First-principles data

compound  symmetry  system  functional  remark  result  lab value
LiAlTi<sub>2</sub>O<sub>6</sub>  Pmm2  P = 9 GPa  rigid-ion Morse (force field)  -  atomic volume 10 Å3/atom  -
K<sub>3</sub>NaTe<sub>2</sub>O<sub>6</sub>  P-3  (0001)-plane biaxial strain: -3.6%  MACE-MPA-0 (machine-learned potential)  -  energy difference ΔE with respect to the unstrained lattice 13.05 meV per atom; ⟨σ<sub>∥</sub>⟩ (tension positive) -3.201 GPa  -
ZrTiN2  P4/mmm  at 3 GPa  DFT-PBEsol  -  ΔV/V -1.057 %  -
rock-salt LiCl  Fm-3m  (001)-plane biaxial strain: +1%  CHGNet 0.3.0 (machine-learned potential)  -  atomic volume 17 Å3/atom  unstrained LiCl (Fm-3m): volume 17.00 Å³/atom (diffraction)
InSbS3  -  sheet, on the lattice of InSbSe3  HSE06@PBE  -  calculated band gap 1.2 eV  -
Sn<sub>2</sub>ZrTiO<sub>6</sub>  P4mm  -  DFT-PBE  -  calculated band gap 1.6 eV  -
Mn<sub>2</sub>AgAl  P4/mmm  NSP calculation  DFT-r2SCAN  -  calculated band gap 0.0 eV  -
PtFe  Pm-3m  -  SevenNet-l3i5 (machine-learned potential)  not the ground state  ΔE<sub>f</sub> -0.2 eV/atom  PtFe (P4/mmm): formation enthalpy -46 kJ/mol (high-temperature direct synthesis calorimetry)
Cd4SSeTe2  Pm, #6  under biaxial strain of +1.5% in the (001) plane  PW91  doubtful: so small a gap may close between the k-points  calculated band gap 0.0 eV  -
GdRhAg  Pnma  -  PBE+U  -  unit cell dimension a 7.098 Å; cell length b 4.007 Å; lattice constant c 8.729 Å  -
SnPt<sub>2</sub>S<sub>2</sub>Te<sub>3</sub>Se  -  two-dimensional crystal, uniaxial Δa/a<sub>0</sub> = -2.4%, with a the shortest lattice vector  vdW-DF-cx  doubtful  E<sub>vac</sub> − E<sub>VBM</sub> 5.3 eV  -
In2GaAlSe6  P-6m2  -  MACE-MPA-0 (machine-learned potential)  -  c<sub>44</sub> 22.46 GPa; ν (Hill average) 0.391  -